Formula; Space group; Case; Functional; Remark; Result; experiment
BTO; C2221, orthorhombic; substitutional Na impurity at the Ba site (Na_Ba) (site 2 of 2), 1 in every 6 substituted; DFT-r2SCAN; -; "theoretical largest gap near EF 1.495 eV; theoretical ε(lowest unoccupied) − ε(highest occupied) 0.639 eV"; undoped BaTiO3 (perovskite, P4mm): band gap = 3.3 eV (approximate)
Ru6 Ti5 W1; Immm, orthorhombic; -; DFT-PBEsol; -; "electronic DOS in a window of about ±0.4 eV centered on the Fermi energy 0.764 states/eV per atom; VRH shear modulus G 109.1 GPa; VRH-averaged elastic modulus E 285.4 GPa; ν (Hill average) 0.308; longitudinal sound speed in the polycrystalline material 6.265 km/s; isotropic aggregate VS 3.299 km/s"; -
1T-hafnium disulphide; P-3m1, trigonal; substitutional Co impurity at the Hf site (Co_Hf), 1 in every 9 substituted; r2SCAN+rVV10; -; "theoretical largest gap near EF 1.239 eV; theoretical ε(lowest unoccupied) − ε(highest occupied) 0.000 eV"; HfS2 (P-3m1): band gap = 2.06 eV (an indirect gap, at 20 K, by optical transmittance and thermoreflectance, on a single crystal)
SnGe; R3m; -; DFT-PBEsol; -; electronic DOS in a window of about ±0.4 eV centered on the Fermi energy 0.077 states/eV per atom; -
H6 Li1 Na2 Rh1; P-3m1, trigonal; substitutional Cd impurity at the Na site (Cd_Na), 1 in every 6 substituted; DFT-r2SCAN; doubtful; doped-site bond distance d_avg, averaged over the 9 nearest neighbours 2.459 angstrom; -
wolframite-type nickel molybdate; -; substitutional Ti impurity at the Mo site (Ti_Mo), 1 in every 8 substituted; r2SCAN+rVV10; not the ground state; substitution energy E_sub -0.42 eV; -
(100) Au2 Sn1 surface; I4/mmm, tetragonal; film thickness 13.0 Å; DFT-HSE06; -; theoretical E_gap 0.00 eV; -
(100) Co1 Ir4 Ru4 surface; I4/mmm, tetragonal; film thickness 8.0 Å; DFT-HSE06; -; theoretical E_gap 0.00 eV; -
O6 Ta1 Ti1 V1; P42nm, tetragonal; neutral O self-interstitial (O_i), 36-atom host supercell; DFT-r2SCAN; -; greatest distance moved by any host atom 0.459 angstrom; -
Ta2MoO6; C2/m; -; DFT (LDA); -; "electronic DOS in a window of about ±0.4 eV centered on the Fermi energy 0.465 states/eV per atom; electron spin polarization in an energy window around EF -22.58 %; highest spin magnetic moment among all atomic sites 2.068 μB"; -
Sr2NiO3Cl; -; (100) film, about 8 Å thick, with Mn for the outermost Ni; optPBE-vdW; -; highest spin magnetic moment among all atomic sites 2.986 μB; -
(001) Mo4 Sc3 surface; I4/mmm, tetragonal; film thickness 12.6 Å; DFT-r2SCAN; -; WF 3.01 eV; -
Al2 Co1 Cu1 Ni1; P3m1, trigonal; substitutional Pt impurity at the Cu site (Pt_Cu), 1 in every 6 substituted; SCAN+rVV10; -; electronic DOS in a window of about ±0.4 eV centered on the Fermi energy 0.594 states/eV per atom; -
P1 Pt1 Tb1; P-6m2, hexagonal; -; DFT-PBEsol; -; cell volume per atom 18.5 Å3/atom; -
Bi2 Se2 Te1; Cm, monoclinic; -; optB86b-vdW; -; alloy formation enthalpy from the R3m parent compounds Bi2Te3 and Bi2Se3 -3.456 meV per atom; -
Ga3 La1 Zn1; -; (100) slab, approximately 9 Å thick, with In on the outermost Ga sites; DFT-PBEsol; -; WF 4.04 eV; -
iron dititanate; Cmcm, orthorhombic; neutral Fe vacancy (V_Fe), 48-atom supercell, referenced to the pure elements; DFT-r2SCAN; -; ΔEf 0.66 eV; -
3R-silver aluminum oxide; -; substitutional Ge impurity at the Ag site (Ge_Ag), 14.3% Ge-doped; mBJ; -; "theoretical largest gap near EF 1.110 eV; theoretical ε(lowest unoccupied) − ε(highest occupied) 0.000 eV"; undoped AgAlO2 (3-layer polytype, R-3m): band gap = 3.2 eV (powder, diffuse reflectance)
zirconium dioxide; Pca21, orthorhombic; substitutional Ca impurity at the Zr site (Ca_Zr), 25% Ca-doped; TASK; -; "net spin magnetisation per cell 2 μB; highest spin magnetic moment among all atomic sites 0.584 μB"; -
Mn5Fe; Cmmm; (100) surface, 10.5 Å film; DFT-PBEsol; doubtful; "electronic DOS in a window of about ±0.2 eV centered on the Fermi energy 1.286 states/eV per atom; electron spin polarization in an energy window around EF 5.96 %; highest spin magnetic moment among all atomic sites 2.831 μB"; -
(010) Al1 Pd2 Sr1 surface; Pmmn, orthorhombic; film thickness 13.8 Å; DFT-PBEsol; doubtful; electronic DOS in a window of about ±0.2 eV centered on the Fermi energy 0.400 states/eV per atom; -
GaBAl3N5; Cm; -; MS-B86bl; -; cell volume per atom 9.8 Å3/atom; -
AlB2-type ScB2; P6/mmm; Sn substituting for Sc, 1 in 8; DFT-PBEsol; -; electronic DOS in a window of about ±0.4 eV centered on the Fermi energy 0.298 states/eV per atom; -
As2 Cr1 Cu1 Sr1; I-4m2, tetragonal; -; DFT-r2SCAN; -; "a 4.060 angstrom; c lattice constant 12.45 angstrom"; -